DFT results

* Ru2IrCo (P3m1), +2% biaxial strain in the (0001) plane, other dimensions held: MACE-MPA-0 (machine-learned potential) energy relative to the unstrained cell 25.10 meV/atom, mean in-plane stress, positive in tension 14.09 GPa
* ordered Sn<sub>0.5</sub>Ge<sub>0.5</sub>O (P4/nmm), ε_[110] = +1%, uniaxial: rev-vdW-DF2 volume 16.2 Å³/atom
* γ′-Co<sub>4</sub>N: GGA-PBE mean distance to the nearest neighbour 2.014 Å, lattice constant a 3.721 Å, mean distance from the Co site to its first shell of neighbours 2.374 Å; vs measured: a = 3.738 Å
* CoCuAl<sub>2</sub> (P4/mmm): MACE-MPA-0 (machine-learned potential) volume 12.3 Å³/atom
* SnSi<sub>11</sub> (C222), (001) in-plane biaxial strain of -0.75%: PET-MAD-S 1.6 (machine-learned potential) volume 16.3 Å³/atom
* Sc2InAl2N5 (C2/c): r²SCAN (remark: doubtful) hole mass (harmonic mean over directions) 0.549 m_e
* 1T-PtSe<sub>2</sub> (P-3m1), +2.4% equibiaxial strain in (0001), other strain components zero: r2SCAN+rVV10 (remark: doubtful: it relaxed to a cell whose proportions differ from the given one's by over 8%) density of states within about 0.2 eV of the Fermi level 0.110 states/eV per atom, energy relative to the unstrained cell 16.92 meV/atom, mean in-plane stress, positive in tension 5.095 GPa
* WS<sub>2</sub>, two-dimensional (2D) nanosheet, in-plane uniaxial ε = +2%, ⊥ shortest lattice translation, other dimensions kept constant: MACE-MPA-0+D3(BJ) (machine-learned potential) (remark: without LO-TO splitting) top optical phonon 423 cm-1
* Cd<sub>6</sub>S<sub>3</sub>Te<sub>2</sub>Se (P31m): GGA-PBE energy of formation -0.55 eV/atom
* Pd3HgCd3Sn (Pm), +2% biaxial strain in the (100) plane: GGA-PBE (remark: doubtful) energy relative to the unstrained cell 6.467 meV/atom
* SnPt<sub>2</sub>Sb<sub>2</sub>Te<sub>6</sub> (R3m), (0001) in-plane biaxial strain of -1%: rev-vdW-DF2 density of states within about 0.4 eV of the Fermi level 0.482 states/eV per atom, energy relative to the unstrained cell 0.691 meV/atom, mean in-plane stress, positive in tension -0.446 GPa
* ZnO (P42/mnm): PBE+D4 lowest optical phonon at the zone centre (negative if imaginary) 40.95 cm⁻¹